First-principles data

Crystal	Space group	System	measured	Method	Remark	Result
orthorhombic AuGa	Pnma	-	-	GGA-PBE	-	formation energy -0.26 eV/atom
tetragonal PtHgPb₄(100) surface	I422	d_slab = 7.6 Å	-	GGA-PBE	-	calculated band gap 0.00 eV
zinc-blende gallium monophosphide(110) surface	F4̄3m	d_slab = 13.5 Å	ionisation energy = 5.95 eV ((110) face)	GGA-PBEsol	-	ionization potential 5.29 eV
Ni3In2Sb2	C2/m	-	-	WC	-	density of states within about 0.2 eV of the Fermi level 0.495 states/eV per atom
monoclinic Cd₂MgHgS₂Te₂	Cm	-	-	r²SCAN	-	mean distance from Hg to its 4 nearest neighbours 2.782 Å; mean distance from Mg to its 4 nearest neighbours 2.655 Å
rhombohedral yttrium orthoscandate	R3c	-	-	GGA-PBEsol	-	volume 12.7 Å³/atom
trigonal ZrWC(112̄0) surface	P3m1	d_slab = 6.3 Å	-	r²SCAN	-	work function 3.22 eV
trigonal W₂Mo	P3̄m1	-	-	GGA-PBEsol	-	lattice constant a 4.451 Å; lattice constant c 2.724 Å
tetragonal TiTaNbC₃	I4mm	neutral point defect V_C (next to 1 Nb, 1 Ta and 4 Ti), vs. pure elements, 30 atoms/cell	-	r²SCAN	-	formation energy 0.92 eV
orthorhombic Al₄PAs₃	Pmm2	neutral point defect V_P, vs. pure elements, 32 atoms/cell	-	LDA	doubtful: it includes the strain energy of another functional's geometry	formation energy 4.51 eV
cubic Cu₄Br₃Cl	P4̄3m	-	-	GGA-PBEsol	-	hole mass (harmonic mean over directions) 0.439 m_e; shear modulus (Hill average) 11.61 GPa; Young's modulus (Hill average) 32.60 GPa; highest zone-centre vibration of the computed cell 225.9 cm⁻¹; energy of mixing from CuCl and CuBr in the F-43m structure 3.004 meV/atom; Poisson's ratio (Hill average) 0.403
hexagonal NbWS₂Te₂	P6̄m2	neutral point defect Teᵢ, 24-atom host supercell	-	LDA	-	density of states within about 0.4 eV of the Fermi level 0.427 states/eV per atom